First-principles data

lithium nickel dioxide (LiNiO2) (C2); DFT-r2SCAN (remark: the magnetic order is undecided); magnetic moment per atom 0.00 μB per atom
InSn2I4Cl (Fmm2); r2SCAN+rVV10; magnetic moment per atom 0.00 μB per atom
Co6H (P-31m); DFT-r2SCAN; magnetic moment per atom 1.49 μB per atom
cubic Laves phase YCo2 (Fd-3m); DFT-r2SCAN; magnetic moment per atom 0.67 μB per atom [expt.: YCo2 (amorphous): saturation moment per atom 1.07 μB (per Co atom, extrapolated to 0 K)]
Sr2Fe3O6Cl (Fmm2); DFT-r2SCAN; atomic volume 18.4 Å3/atom
melilite-type Ba2MgGe2O7; r2SCANh; E_f -2.61 eV atom⁻¹
Mg2TaN3 (C2/m); DD-r2SCANH with spin-orbit coupling; calculated electronic band gap 2.39 eV
Li8Tc6O25 (P1), spin-unpolarized; DFT-r2SCAN; ρ_calc 3.62 g/cm^3; energy of cohesion 4.90 eV atom⁻¹
thulium orthotantalate (TmTaO4) (P2/c); DFT-HSE06; E_f -3.42 eV atom⁻¹
TlAgTe (P4/nmm); r2SCAN+rVV10; magnetic moment per atom 0.00 μB per atom
cotunnite plumbous fluoride; PBE0; calculated Eg^dir 6.59 eV; ρ_calc 8.20 g/cm^3 [expt.: density 8240 kg/m³ (orthorhombic, 298 K); PbF2 (Fm-3m): band gap 5.84 eV (298 K, reflectance)]
Li3Cr2TiO6 (C2/m); r2SCAN+U; maximum on-site magnetic moment 2.39 Bohr magnetons; magnetisation μ0M 0.00 T; energetic preference for ferromagnetism over the lowest-lying alternative ordering -44 meV per magnetic atom
TiNbVMoC4 (P3m1); DFT-r2SCAN; magnetic moment per atom 0.03 μB per atom
K2PdF6 (P-3m1); r2SCANh; calculated Eg^dir 3.85 eV; ρ_calc 3.83 g/cm^3
InGaS2 (I4/mcm); r2SCAN+rVV10; ρ_calc 4.52 g/cm^3; energy of cohesion 3.61 eV atom⁻¹
CsLuHf2O6 (Immm); DFT-HSE06; calculated electronic band gap 6.09 eV